Simulation summary

| crystal | space group | system | method | remark | result | measured |
|---|---|---|---|---|---|---|
| RuH$_{3}$ | Pm$\bar{3}$m | - | PBEsol | - | elastic constant C$_{44}$ 76.64 GPa; Hill-averaged Poisson ratio 0.297; speed of sound (longitudinal, polycrystalline) 7.109 km s⁻¹; v$_{t}$ (polycrystal) 3.821 km s⁻¹; Debye temperature from elastic constants 721.9 K | - |
| TiSeTe | P2$_{1}$/m | - | optB88-vdW | - | DOS near E$_{F}$ (about ±0.2 eV) 0.379 states/eV per atom | - |
| TiMoCo$_{3}$Pt$_{3}$ | P$\bar{4}$m2 | (001) in-plane biaxial strain of -2.25% | PBEsol | - | net magnetization 0.33 μB per atom | - |
| TaPdCuIn | F$\bar{4}$3m | - | vdW-DF-cx | - | K$_{0}$ 179 GPa | - |
| In$_{6}$NP$_{4}$As | P3m1 | - | SevenNet-l3i5 (machine-learned potential) | - | lowest optical-branch frequency at the BZ center (negative for an imaginary mode) 34.91 cm⁻¹ | - |
| Zr4GeC2Se | P-6m2 | - | r2SCAN | - | mass per unit volume 6.775 g cm⁻³; nearest-neighbor distance averaged over all atoms 2.455 Å; unit-cell parameter a 3.414 Å; c 13.12 Å; mean distance d$_{avg}$ of the 12 nearest atoms from the Ge site 3.158 Å | - |
| KNaTa$_{2}$O$_{6}$ | Amm2 | at 2.5 GPa | HSE06@PBE | - | calculated band gap 4.04 eV | - |
| TiRhCoPb | R3m | on the lattice of TiRhCoSn | PBEsol | - | highest spin magnetic moment among all atomic sites 1.137 μB | - |
| Ge4SeSTe2 | I-4, tetragonal | - | AM05 | - | DOS near E$_{F}$ (about ±0.2 eV) 0.362 states/eV per atom | - |
| Pd$_{3}$InSn$_{2}$ | P6/mmm | P6/mmm chemical order, 60% hetero-pairs | revTPSS | - | DOS near E$_{F}$ (about ±0.4 eV) 0.365 states/eV per atom | - |
| 2H-PbI$_{2}$ | P$\bar{3}$m1 | - | r2SCAN+rVV10 | without LO-TO splitting | highest Γ-point phonon frequency 114 cm⁻¹ | PbI2 (layered hexagonal, P-3m1): highest zone-centre phonon 94.1 cm⁻¹ (film, 300 K, Raman) |
| Ti3VC3 | Cmcm | - | HSE06 | - | calculated band gap 0.00 eV | - |
| HfPtSi | P$\bar{6}$2m | - | r2SCAN | - | cell volume per atom 16.1 Å^3/atom | HfPtSi (Pnma): volume 15.91 Å³/atom (diffraction) |
| PbGe$_{9}$ | I$\bar{4}$m2 | - | PBEsol | - | enthalpy of formation 0.09 eV/atom | - |
| ScV$_{2}$ | P6/mmm | (0001) in-plane biaxial strain of +3% | LDA | - | cell volume per atom 15.8 Å^3/atom | - |
| C$_{8}$H$_{6}$N$_{2}$O$_{2}$Te$_{4}$ | P$\bar{1}$ | (010) in-plane biaxial strain of -1% | r2SCAN+D3(BJ) | - | unit-cell parameter a 4.145 Å; cell parameter along the b axis 6.882 Å; c 11.59 Å; mass per unit volume 3.524 g cm⁻³; nearest-neighbor distance averaged over all atoms 1.364 Å; minimum first-shell distance around H 1.086 Å | - |
| Mo2VReS8 | Imm2 | - | PET-OMat-S+D3(BJ) (machine-learned potential) | without LO-TO splitting | highest Γ-point phonon frequency 464 cm⁻¹ | - |
| HfMn$_{2}$Al$_{5}$ | I4/mmm | - | PBEsol+DMFT | - | maximum PM-phase persistent d-shell moment 2.532 μB; largest instantaneous d-shell moment m$_{inst}$ 2.941 μB | - |
| B2 TaRu | - | at 3 GPa | r2SCAN | - | unit-cell parameter a 3.148 Å; mass per unit volume 15.02 g cm⁻³; nearest-neighbor distance averaged over all atoms 2.726 Å; minimum first-shell distance around Ta 2.726 Å; longest Ta–neighbour distance in the first coordination sphere 2.726 Å; relative volume change -1.087 % | TaRu (L1_0, P4/mmm) at ambient pressure: density 14.83 g/cm³; TaRu (Pm-3m) at ambient pressure: a = 3.187 Å (diffraction) |
| MnCo$_{6}$ | C2/m | - | HISS | - | calculated band gap 0.00 eV | - |
| Se | Cmme | - | HSE06+D3(BJ) | - | calculated band gap 0.93 eV | Se (P3121): band gap 1.8 eV (0 K) |
| Al$_{2}$SiO$_{5}$ | Pnnm | shear strain of +5.4% between the [100] and [001] directions | r2SCAN | - | directional harmonic mean hole mass ⟨1/m$_{h}$*⟩⁻¹ 3.338 mₑ; strain energy 8.240 meV/atom; tangential stress 4.587 GPa | - |
| B20 PtAl | P213 | - | PBEsol | - | enthalpy of formation -1.05 eV/atom | formation enthalpy -47.95 kcal/mol (298 K) |
| Nb$_{5}$CN$_{4}$ | R$\bar{3}$m | - | vdW-DF3-opt2 | - | cell volume per atom 10.8 Å^3/atom | - |
| TiCoPtZn | F-43m | - | r2SCAN | not the ground state | Debye temperature from elastic constants 354.4 K | - |
| CuAl2-type FeGe$_{2}$ | - | under uniaxial strain of +3% in the [100] direction | rVV10 | - | spin polarization near the Fermi level -7.14 %; highest spin magnetic moment among all atomic sites 1.366 μB | unstrained FeGe2 (I4/mcm): ordered moment 1 μB (for Fe, 4.2 K, approximate) |
| C5H8Cl8V2O5 | P21/c | on the lattice of C5H8Cl8Nb2O5 | HSE06+D3(BJ) | - | calculated smallest valence-to-conduction band gap at the same k-point 2.160 eV | - |
| CaMn$_{3}$SiGe$_{3}$O$_{12}$ | R$\bar{3}$ | - | LDA+U | not the ground state | CBM effective mass 0.39 mₑ | - |
| RbGaHf$_{2}$O$_{6}$ | P4/mmm | - | r2SCAN | doubtful | directional harmonic mean hole mass ⟨1/m$_{h}$*⟩⁻¹ 1.838 mₑ | - |
| Ca$_{2}$MgAu$_{2}$ | Immm | - | HSE06 | without LO-TO splitting | highest Γ-point phonon frequency 241 cm⁻¹ | - |
| BaRa2Ga3Si3H3 | R3 | on the lattice of BaRa2Al3Si3H3 | revPBE0 | - | calculated band gap 1.73 eV | - |
| Ta$_{2}$NbSe$_{4}$ | Pm | - | PET-MAD-S 1.6 (machine-learned potential) | - | enthalpy of formation -0.92 eV/atom | - |